Simulation summary

1. molybdenum (Mo) in Im-3m, cubic: N12 DOS near E_F (about ±0.4 eV) 0.699 states/eV per atom
2. Hf2ZrNi4Si4 in Immm, orthorhombic: vdW-DF2 formation enthalpy -0.6 eV/atom
3. Sc6Si2Te3Se in P-1, triclinic, neutral Te vacancy defect (Vac_{Te}) (site 1 of 2), 36-atom simulation cell: TM DOS near E_F (about ±0.4 eV) 0.423 states/eV per atom
4. BaCu3O4 in Cmmm, orthorhombic, Ag-for-Cu substitution (Ag_{Cu}) (site 2 of 2), on 1 of 12 sublattice sites: DFT-HSE06 (remark: doubtful) computed widest gap in the density of states around E_F 1.800 eV, computed highest occupied to lowest unoccupied eigenvalue gap 1.800 eV, total magnetic moment per cell 3.999 Bohr magnetons, highest spin magnetic moment among all atomic sites 0.652 Bohr magnetons
5. SnGe5 in P-3m1, trigonal, neutral Ge vacancy defect (Vac_{Ge}) (site 5 of 5), Ge-rich environment, 36 atoms per supercell: DFT-HSE06 (remark: doubtful: it includes the strain energy of another functional's geometry) E_form 2.9 eV
6. Hf4PtS10 in C2/m, monoclinic, two-dimensional crystal, 2-layer-thick film: rVV10 EA 5.3 eV
7. Fe2Ir3Zn in P4/mmm: MACE-MPA-0 (machine-learned potential) cell volume per atom 14 Å³/atom
8. (11-20) Ca2LaN2 surface in R-3m, rhombohedral, 3.7 Å thick: DFT-r2SCAN computed band gap 0.0 eV
9. YSc6InN8 in C2/m, neutral N vacancy (next to 5 Sc and 1 Y), 32-atom cell, from the pure elements: DFT-r2SCAN E_form 4.1 eV
10. manganese carbodiimide (MnCN2) in R-3m, rhombohedral, S-for-N substitution (S_{N}), on 1 of 16 sublattice sites: r²SCAN+rVV10 (remark: doubtful) total magnetic moment per cell 0.312 Bohr magnetons, highest spin magnetic moment among all atomic sites 4.327 Bohr magnetons
11. CdSn7O8 in P4mm, Li substituting for Sn (site 1 of 7), 1 in 14: HISS DOS near E_F (about ±0.4 eV) 0.104 states/eV per atom
12. TiNbSi in P31m, trigonal, W-for-Ti substitution (W_{Ti}), on 1 of 9 sublattice sites: PET-OMat-S (machine-learned potential) substitution energy 0.9 eV
13. Ti6CuAl in P-6m2, hexagonal, neutral Ti vacancy defect (Vac_{Ti}) (site 1 of 2), 24-atom supercell, referenced to the pure elements: DFT-PBEsol E_form 2.1 eV
14. ZrPd2Si2 in Cmc21, orthorhombic, neutral Zr vacancy defect (Vac_{Zr}), 30-atom simulation cell: r²SCAN+D3(BJ)-ATM DOS near E_F (about ±0.4 eV) 0.403 states/eV per atom
15. Fr2Na3Br5 in C2/m, (010) surface, 7.0 Å film: HSE12 EA 1.7 eV
16. PtPdNi2 in R3m, rhombohedral: SevenNet-0 (machine-learned potential) (remark: without LO-TO splitting) highest-frequency Γ mode without LO–TO splitting 261 1/cm
17. (11-20) Sc4SnC2Se surface in P-6m2, hexagonal, 8.5 Å thick: DFT-r2SCAN ionization potential 3.7 eV
18. LaNiIn in P31m, trigonal, Au-for-Ni substitution (Au_{Ni}) (6-fold site), on 1 of 9 sublattice sites: DFT-HSE06 DOS near E_F (about ±0.4 eV) 0.543 states/eV per atom
19. 1T-TaSe2 in P-3m1: DFT (LDA) cell volume per atom 20 Å³/atom; vs measured: TaSe2 (P63/mmc): volume 21.67 Å³/atom (diffraction)
20. Bi2SSe2 in R3m, rhombohedral, two-dimensional crystal, thickness 1 layer: HSE06+D3 electron band mass 0.13 m0
21. Cs2PdHgCl6 in I4/mmm, (100) surface, 7.4 Å film: DFT-PBEsol ionization potential 6.1 eV
22. TiPt2Cu in I4/mmm, (100) surface, 7.8 Å film: DFT-PBEsol DOS near E_F (about ±0.2 eV) 1.042 states/eV per atom
23. CsMg2Cd2As3 in Pmmm, orthorhombic, Ga-for-Cd substitution (Ga_{Cd}), on 1 of 8 sublattice sites: DFT-HSE06 (remark: doubtful: it includes the strain energy of another functional's geometry) substitution energy 0.6 eV
24. CaYPd5Ge2 in P4/mmm, tetragonal, Al-for-Ge substitution (Al_{Ge}), on 1 of 8 sublattice sites: DFT-HSE06 substitution energy -0.2 eV
25. CaTiIr2Ge in I-4m2, tetragonal, neutral antisite Ti on the Ca sublattice (Ti_{Ca}), 25-atom simulation cell: MS0 DOS near E_F (about ±0.4 eV) 0.630 states/eV per atom
26. Al2Sn4O11 in P-1: SevenNet-l3i5+D3(BJ) (machine-learned potential) cell volume per atom 13 Å³/atom
27. (11-20) V2RhC surface in P63/mmc, hexagonal, 4.2 Å thick: DFT (LDA) work function 4.2 eV
28. RuAg6IrPd in Imm2, orthorhombic: PBEsol+DMFT maximum long-time d-shell magnetic moment in the paramagnetic phase 1.263 Bohr magnetons, largest instantaneous d-shell magnetic moment 1.871 Bohr magnetons, mass enhancement factor 1.766
29. InNbO4 in P2/c, (010) surface, 11.6 Å film: DFT-r2SCAN γ_surf 0.9 J m⁻²
30. Ag3Sn in I4/mmm, tetragonal, Cd-for-Ag substitution (Cd_{Ag}) (site 1 of 2), on 1 of 24 sublattice sites: DFT-PBEsol substitution energy 0.2 eV
31. Y2PtSi3 in P6/mmm, hexagonal, Au-for-Pt substitution (Au_{Pt}), on 1 of 4 sublattice sites: DFT-r2SCAN DOS near E_F (about ±0.4 eV) 0.308 states/eV per atom
32. V2AuS4 in Imm2, (110) surface, 15.3 Å film: PET-OMAD-S (machine-learned potential) γ_surf 1.1 J m⁻²